Calculated properties

Task: estimate the HSE06 result for AlCd2AgS4 in I-42m.
Answer: computed smallest direct gap 2.50 eV and bandgap calculated with spin–orbit coupling (SOC) 2.46 eV

Q: What does HSE06 give for GaKSe2 in I-4m2?
A: The computed smallest direct gap is 2.21 eV.

Task: estimate the HSE06 result for GaScO3 in Pnma.
Answer: computed smallest direct gap 5.40 eV

Q: What does HSE06 give for Al8C3N4 in R3m?
A: The computed smallest direct gap is 1.84 eV.

Task: estimate the HSEsol result for PrCsS2 in P63/mmc (remark: 4f levels left out).
Answer: computed smallest direct gap 3.36 eV

Task: estimate the HSE06 result for AcBiAl2O6 in Imm2.
Answer: computed smallest direct gap 4.90 eV, mass density 8.61 g/cm³ and formation energy ΔEcp relative to the most competing phases 43 meV per atom

Task: estimate the HSE06 result for W2SnHfY2O12 in P2.
Answer: computed smallest direct gap 1.60 eV

Task: estimate the HSE06 result for ZrMgN2 in I41/amd.
Answer: computed smallest direct gap 1.59 eV and bandgap calculated with spin–orbit coupling (SOC) 1.57 eV

Task: estimate the HSE06 result for CaNaHO in Cm.
Answer: computed smallest direct gap 5.03 eV

Task: estimate the r²SCAN result for Ga3ZnON3 in P1.
Answer: computed smallest direct gap 1.68 eV

Task: estimate the HSE06 result for Sn3Hf2O10 in Pmn21.
Answer: computed smallest direct gap 3.25 eV, bandgap calculated with spin–orbit coupling (SOC) 3.25 eV, mass density 7.89 g/cm³ and formation energy ΔEcp relative to the most competing phases 15 meV per atom

Task: estimate the HSE06 result for Sn2GeO6 in P42/mnm.
Answer: computed smallest direct gap 2.98 eV and bandgap calculated with spin–orbit coupling (SOC) 2.98 eV

Q: What does r²SCAN give for ULaO4 in I41/amd?
A: The computed smallest direct gap is 0.18 eV.

Task: estimate the HSE06+D3 result for RbNaLiCuTe2 in P3m1.
Answer: computed smallest direct gap 2.21 eV, bandgap calculated with spin–orbit coupling (SOC) 2.00 eV, mass density 4.83 g/cm³ and formation energy ΔEcp relative to the most competing phases 20 meV per atom

Q: What does HSE06 give for Pa3CsO2N4 in C2/m?
A: The computed smallest direct gap is 2.73 eV.

In experiments on Sn2TiO4 (P42/mbc), the band gap is 1.5 eV (powder, surface photovoltage spectroscopy).
Q: What does HSE06 give for Sn2TiO4 in P42/mbc?
A: The computed smallest direct gap is 2.09 eV, the mass density is 5.38 g/cm³ and the formation energy ΔEcp relative to the most competing phases is 34 meV per atom.